Within HSE06@PBE, Ca₂In₂O₅ (space group Ima2, #46) ((001) plane strained biaxially by +0.5%) is found to have a calculated electronic band gap of 2.22 eV.
Within DFT (r2SCAN), Sr₂ScTaO₆ (space group P4/mmm, #123) is found to have a heat of formation of -3.46 eV atom⁻¹.
TiCoSi (space group P6̄2m, #189) (+2% strain along the [11̄00] axis, no transverse cell relaxation) was studied in PET-OMat-S (machine-learned potential), where its strain energy equals 4.423 meV/atom and its longitudinal stress in uniaxial tension (+) or compression (−) equals 5.377 GPa.
Within DFT (r2SCAN), iron diboride (FeB₂) (space group Pnma, #62) ((010) plane strained biaxially by -1%) is found to have a cell parameter a of 4.744 Å, a unit-cell edge length b of 4.802 Å, a c lattice constant of 3.678 Å, a crystallographic density Dx of 6.140 g/cm^3, a mean nearest-neighbor separation of 1.829 Å and a d_min(B–first shell) of 1.736 Å.
arsenic triselenide (As₂Se₃) (space group C2/m, #12) was studied in PBE+D3(BJ), where its d_min(As–first shell) equals 2.465 Å and its maximum first-shell bond length around arsenic equals 2.775 Å.
tetragonal Ruddlesden-Popper Sr3Hf2O7 (space group I4/mmm) was studied in hybrid DFT (HSE06), where its calculated electronic band gap equals 5.22 eV.
Within rev-vdW-DF2, Bi2SbGaTe6 (space group Cm) (+1% biaxial strain in the (100) plane) is found to have a maximum first-shell bond length around bismuth of 3.302 Å and an ε⊥ (normal to the (100) plane) of -1.229 %.
Within DFT (PBE), HfNbVSi₆ (space group P2, #3) is found to have a DOS within ~0.2 eV of EF of 0.277 states/eV per atom.
Within DFT (PBEsol), ordered Ge₀.₂₅Si₀.₇₅O₂ (space group Immm, #71) (-3% [010] uniaxial strain) is found to have a maximum first-shell bond length around silicon of 1.853 Å and an average Poisson strain of 0.387 %.
ordered SnSe₀.₅Te₀.₅ (space group R3̄m, #166) was studied in vdW-DF-cx, where its calculated electronic band gap equals 0.00 eV.
Li₂MgSn (space group Fm3̄m, #225) (same cell size and shape as Li₂MgPb) was studied in MS2, where its DOS within ~0.2 eV of EF equals 0.246 states/eV per atom and its Fermi-surface average of vF equals 7.989 10⁵ m/s.
Within DFT (PBEsol), Fe₃Mn (space group Pm3̄m, #221) (remark: doubtful) is found to have a heat of formation of 0.02 eV atom⁻¹.
Within optB88-vdW, TaWMo₂S₈ (space group Imm2, #44) (remark: doubtful: it includes the strain energy of another functional's geometry) is found to have a heat of formation of -1.07 eV atom⁻¹.
SrLaVO₄ (space group Aem2, #39) was studied in PBE+U, where its volume per atom equals 14.1 A^3/atom.
InNbP₂Cl₂ (space group P2/m, #10) was studied in vdW-DF-C09, where its volume per atom equals 21.4 A^3/atom.
Within DFT (PBEsol), ordered Mg₀.₂Zn₀.₈O (space group I4̄m2, #119) (biaxially strained by +3% in the (110) plane, cell otherwise fixed) is found to have a calculated direct gap Eg,dir of 0.843 eV. Experiment gives Mg0.2Zn0.8O (alloy, Fm-3m) a smallest direct gap of 4.73 eV (film, abstract says band gap).